Compound & Symmetry & System & Functional & Remark & Volume [Å³ per atom] & observed \\
\hline
Zn6O4SeS & P-3m1 & - & SevenNet-0 (machine-learned potential) & - & 12.3 & - \\
trigonal SnMoS$_2$Se$_2$ & P3m1 & - & LDA & - & 20.2 & - \\
rhombohedral PdAu & R-3m & biaxially strained by +3.6% in the (10-10) plane & PET-MAD-S 1.6 (machine-learned potential) & - & 16.7 & - \\
rhombohedral PbHgSTe & R3m & - & LDA & - & 32.6 & - \\
hexagonal In$_5$AgTe$_3$ & P-62m & - & PET-OMAD-S (machine-learned potential) & - & 27.0 & - \\
Ti4C3 & R3m & -1% uniaxial strain along [0001] & PBEsol & - & 11.2 & - \\
cubic perovskite strontium stannate & - & - & PBE & - & 13.9 & SrSnO3 (Pnma): volume 13.07 Å³/atom (diffraction) \\
cubic Ta$_3$Ag & Pm-3m & - & r2SCAN & - & 17.7 & - \\
delafossite copper indium oxide & - & - & PET-OMat-S (machine-learned potential) & - & 14.2 & volume 13.60 Å³/atom (diffraction) \\
SrCa3F8 & Pm-3m & +3% uniaxial strain along [111] & PBEsol & - & 14.1 & - \\
orthorhombic ordered Ti$_{1.5}$Hf$_{1.5}$N$_4$ & Imm2 & - & PBE & - & 12.3 & - \\
In8P3As5 & Pm & Pm order with 33% unlike pairs & MACE-MPA-0 (machine-learned potential) & - & 28.5 & - \\
monoclinic TaNb$_2$N$_3$ & Cm & - & r2SCAN & - & 10.8 & - \\
Zn2SnO4 & Pbam & +1% biaxial strain in the (001) plane & r2SCAN & - & 11.7 & - \\
rutile NiF2 & P42/mnm & - & RPBE & not the ground state & 12.2 & volume 11.12 Å³/atom (diffraction) \\
B2 CoFe & Pm-3m & - & PBEsol & - & 11.1 & volume 11.66 Å³/atom (diffraction) \\